In2GaAlO6 [P-6m2] was studied in GGA-PBE, where its bulk modulus equals 175 GPa.

Within GGA-PBE, AgGaOS [P3m1] is found to have a density of states within about 0.2 eV of the Fermi level of 0.383 states/eV per atom.

Within PET-MAD-S 1.6 (machine-learned potential), WZr3SeTe7 [Pm] (remark: doubtful: it includes the strain energy of another functional's geometry) is found to have a formation energy of -0.79 eV per atom.

Within PET-OMAD-S (machine-learned potential), LiPd2Cu [Fm-3m] is found to have a volume of 12.9 Å³ per atom.

Within r²SCAN, Ta2S5 [Cmmm] is found to have a calculated band gap of 0.00 eV.

Within GGA-PBEsol, GaB3P4 [Amm2] (Imm2 order) is found to have a volume of 13.6 Å³ per atom.

HfSi2N4 [Cc] (-3.6% [100] uniaxial strain, lateral dimensions fixed) was studied in PBE0@PBE, where its calculated band gap equals 3.85 eV.

Within rev-vdW-DF2, RbLaS2 [R-3m] (biaxially strained by -2.4% in the (10-10) plane) is found to have a calculated band gap of 2.48 eV. Experiment gives RbLaS2 (R-3m) a band gap of 3.84 eV (doped, band edge in photoluminescence excitation).